DFT-PBEsol run on HfSi5C6 (space group P3m1, #156) finished: calculated bandgap = 1.09 eV
DFT-r2SCAN run on NbMoCN (space group P3m1) finished: E_f = -0.64 eV/atom
rigid-ion Morse (force field) run on zincochromite (zinc chromite) (remark: not the ground state; without LO-TO splitting) finished: highest phonon wavenumber at q = 0 (without LO–TO splitting) = 846 cm^-1; vs experiment: highest zone-centre phonon 688 cm⁻¹ (cubic spinel, single crystal, 300 K, Raman scattering)
HSE06@PBE run on Bi2SeTe2, 2D sheet, uniaxial strain εyy = -2%, y in-plane and ⊥ shortest lattice vector (remark: doubtful) finished: CBM depth below vacuum = 4.63 eV
DFT-PBE run on Ba2LaRuO6 (space group R-3, #148), P = 5 GPa finished: largest single-site spin moment (m_max) = 1.982 μ_B; vs experiment: Ba2LaRuO6 (P-1) at ambient pressure: ordered moment 1.96 μB (powder, for Ru, neutron diffraction)
MACE-MPA-0 (machine-learned potential) run on Ir2Cu3Al3 (space group P-6m2, #187) (remark: without LO-TO splitting) finished: highest phonon wavenumber at q = 0 (without LO–TO splitting) = 380 cm^-1
PW91 run on fcc gold finished: D(E) averaged from about 0.2 eV below to about 0.2 eV above EF = 0.294 states/eV per atom, average band velocity magnitude at EF = 13.25 10⁵ m/s, Hill-averaged shear modulus GH = 18.04 GPa, polycrystalline Young's modulus (Hill) = 51.87 GPa, stiffness matrix element C11 = 153.1 GPa, stiffness matrix element C12 = 131.9 GPa; vs experiment: shear modulus 28.5 GPa (polycrystal, hard drawn), Young's modulus 78 GPa (293 K), C11 194 GPa (single crystal), C12 157 GPa (fcc, single crystal, 298 K)
DFT-PBEsol run on LaMnZn2 (space group P4/mmm, #123), AFM, alternating (001) planes finished: total magnetic moment per atom = 0.00 Bohr magnetons per atom
revPBE run on SnPbS2 (space group P4/mmm, #123), [110], [001] shear strain component = +4.5% finished: energy relative to the unstrained structure = 3.385 meV/atom, shearing stress = 0.897 GPa
DFT-PBE run on Te3MoO12 (space group P4/mmm, #123) (remark: doubtful) finished: D(E) averaged from about 0.4 eV below to about 0.4 eV above EF = 0.411 states/eV per atom
LAK run on Ba2ScTaO6 (space group Pmm2), -1% biaxial strain in the (010) plane (remark: doubtful) finished: hole effective mass (harmonic mean over directions) = 1.673 m0
DFT-r2SCAN run on Sn2WCrS8, 2D sheet, in-plane εxx = εyy = +1.5% (remark: doubtful: the average over energy may be far from the value at the Fermi level itself, and can even change the other way) finished: D(E) averaged from about 0.2 eV below to about 0.2 eV above EF = 0.365 states/eV per atom
PET-OMAD-S (machine-learned potential) run on AgCuSn (space group I4/mmm, #139), uniaxially strained by +1.2% along [110] finished: V/N = 17.8 A^3/atom
DFT-r2SCAN run on Ge4S3Se5 (space group C2, #5), -1% (001) biaxial strain (remark: doubtful) finished: hole effective mass (harmonic mean over directions) = 1.655 m0
DFT-r2SCAN run on ε-tantalum mononitride (space group P-62m, #189) finished: E_f = -1.36 eV/atom; vs experiment: TaN (phase not stated): formation enthalpy -58.2 kcal/mol, or -1.26 eV/atom (298 K)
DFT-PBE run on La2Ti2O7 (space group Cmc21) finished: V/N = 13.0 A^3/atom; vs experiment: La2Ti2O7 (P21): volume 12.65 Å³/atom (diffraction)
DFT-PBE run on Ag2ZnPbS4 (space group I-42m), +2.4% biaxial strain in the (100) plane, other dimensions held (remark: doubtful) finished: D(E) averaged from about 0.2 eV below to about 0.2 eV above EF = 0.292 states/eV per atom
WC run on MgZnO2 (space group P-4m2), -0.8% biaxial strain in the (110) plane finished: hole effective mass (harmonic mean over directions) = 0.767 m0
PET-MAD-S 1.6 (machine-learned potential) run on Ta3WMo4N4 (space group P4mm, #99), +0.75% (001) biaxial strain finished: energy relative to the unstrained structure = 2.356 meV/atom, average in-plane stress (tensile positive) = 4.047 GPa
DFT (LDA) run on ZrFe6Ge6 (space group P6/mmm, #191), AFM, alternating (0001) planes (remark: doubtful: it includes the strain energy of another functional's geometry) finished: ΔE relative to the FM-initialized calculation = -37.45 meV per Fe atom
DFT-PBEsol run on lanthanum oxide iodide (LaOI) (space group P4/nmm, #129) finished: lowest zone-centre optic mode frequency (negative when imaginary) = 59.06 cm^-1, orientationally averaged electronic relative permittivity εr,∞ = 4.943, static refractive index n(0) averaged over directions = 2.223, Δn (ne − no) = -0.169
PBE+D3(BJ) run on GeSSe (space group P2/m, #10) (remark: doubtful) finished: D(E) averaged from about 0.2 eV below to about 0.2 eV above EF = 0.121 states/eV per atom
PBE+U run on EuCu2GeSe4 (space group P3121, #152) finished: V/N = 24.7 A^3/atom
DFT-PBE run on B6P (space group R-3m), +0.5% uniaxial strain along [0001] finished: static dielectric constant κ = 7.8